Sc3InN4 (space group C2/m) (-0.5% biaxial strain in the (001) plane) was studied in revPBE, where its conduction-band effective mass equals 0.47 m0. intermetallic Mn2HgSn (space group Pmmm) (+3% (100) biaxial strain) was studied in MACE-MPA-0 (machine-learned potential), where its volume per atom equals 18.8 Å^3/atom. Within rSCAN, WMoSe3Te (space group P3m1) (remark: doubtful: it includes the strain energy of another functional's geometry) is found to have a heat of formation of -0.53 eV atom⁻¹. Within optB88-vdW, Ga4TeSeS2 (space group P3m1) (+2% [1-100] uniaxial strain) is found to have a volume per atom of 25.6 Å^3/atom. the europium nickel arsenide EuNi2As2 (space group I4/mmm) (+1.6% (001) biaxial strain) was studied in SevenNet-l3i5 (machine-learned potential), where its strain-induced change in total energy equals 2.611 meV atom⁻¹ and its average of the two in-plane principal stresses (tension taken as positive) equals 1.567 GPa. Within PET-OMat-S (machine-learned potential), the titanium tungsten germanide TiWGe (space group P-62m) is found to have a C44 of 86.85 GPa, a Hill-averaged Poisson ratio of 0.329, a longitudinal wave velocity of the polycrystalline aggregate of 5.145 km s⁻¹, an isotropic aggregate VS of 2.595 km s⁻¹ and a ΘD (elastic) of 344.4 K. the scandium copper gallium oxide ScCu2GaO4 (space group P-3m1) was studied in GGA-PBE, where its volume per atom equals 12.3 Å^3/atom. the sodium tin nickel fluoride NaSnNiF6 (space group P321) was studied in r²SCAN, where its magnetic moment equals 0.13 μB/atom. Pb4SeTe3 (space group P4/mmm) was studied in GGA-PBEsol, where its K0 equals 47 GPa. intermetallic Ti4MoAl3 (space group Cm) (-1% (100) biaxial strain) was studied in EAM (force field), where its volume per atom equals 17.5 Å^3/atom. tetragonal barium metatitanate (+1.6% (110) biaxial strain) was studied in LDA, where its calculated energy band gap equals 1.80 eV. When unstrained BaTiO3 (P4mm) is measured, the band gap is 3.1 eV (powder, diffuse reflectance). WS2 (space group P63/mmc) (-0.8% biaxial strain in the (0001) plane) was studied in PBE+D3(BJ) (remark: without LO-TO splitting), where its highest-frequency Γ mode without LO–TO splitting equals 442 1/cm. Experiment gives unstrained WS2 (P63/mmc) a highest zone-centre phonon of 438.3 cm⁻¹ (powder, 300 K, infrared reflectance). scheelite-type zirconium orthogermanate was studied in GGA-PBEsol, where its lattice parameter a equals 4.869 Å, its c lattice constant equals 10.54 Å, its ρ equals 6.061 g/cm³ and its nearest-neighbor distance averaged over all atoms equals 1.840 Å. In experiments on it, a = 4.87, c = 10.57 Å (scheelite type). In2SeS (space group P-6m2) was studied in PBE+D3, where its K0 equals 30 GPa. the gallium aluminum oxide GaAl3O6 (space group R3) (applied [11-20]–[0001] shear of +5.4%) was studied in GGA-PBE, where its harmonic average of the effective mass of holes over crystal directions equals 1.819 m0. Within rev-vdW-DF2, Pt3TeSe5 (space group P31m) (-1.5% uniaxial strain along [11-20]) is found to have a density of states N(E) averaged over approximately EF ± 0.2 eV of 0.295 states/eV per atom, a strain-induced change in total energy of 1.779 meV atom⁻¹ and a uniaxial tensile stress (negative in compression) of -1.731 GPa. Within GGA-PBEsol, the barium scandium zirconium oxide BaSc2ZrO6 (space group R32) is found to have a harmonic average of the effective mass of holes over crystal directions of 0.954 m0. Within GGA-PBE, the titanium niobium nitride Ti2NbN3 (space group Immm) (-1% (100) biaxial strain) (remark: doubtful: the cell may not be fully relaxed) is found to have a nearest-neighbor distance averaged over all atoms of 2.120 Å, a shortest N–neighbor distance in the first coordination shell of 2.113 Å and a longest center-to-vertex distance in the N coordination polyhedron of 2.197 Å. the ruthenium cobalt nickel silicide RuCo2Ni2Si10 (space group R3m) (-1.5% [1-100] uniaxial strain) was studied in GGA-PBE, where its density of states N(E) averaged over approximately EF ± 0.4 eV equals 0.266 states/eV per atom. Within GGA-PBEsol, half-Heusler TiPdSn (remark: without LO-TO splitting) is found to have a highest-frequency Γ mode without LO–TO splitting of 221 1/cm. Within GGA-PBE, PbSi2C3 (space group Imm2) (+0.8% uniaxial strain along [010]) (remark: doubtful) is found to have a harmonic average of the effective mass of holes over crystal directions of 0.858 m0. Within GGA-PBE, titanium orthosilicate (space group Cmmm) (-1.5% (001) biaxial strain) is found to have a calculated direct band gap of 1.132 eV. Within WC, B2 TiZn is found to have a volume per atom of 14.8 Å^3/atom. Within LDA, CdHgSSe (space group P3m1) (remark: without LO-TO splitting) is found to have a highest-frequency Γ mode without LO–TO splitting of 267 1/cm.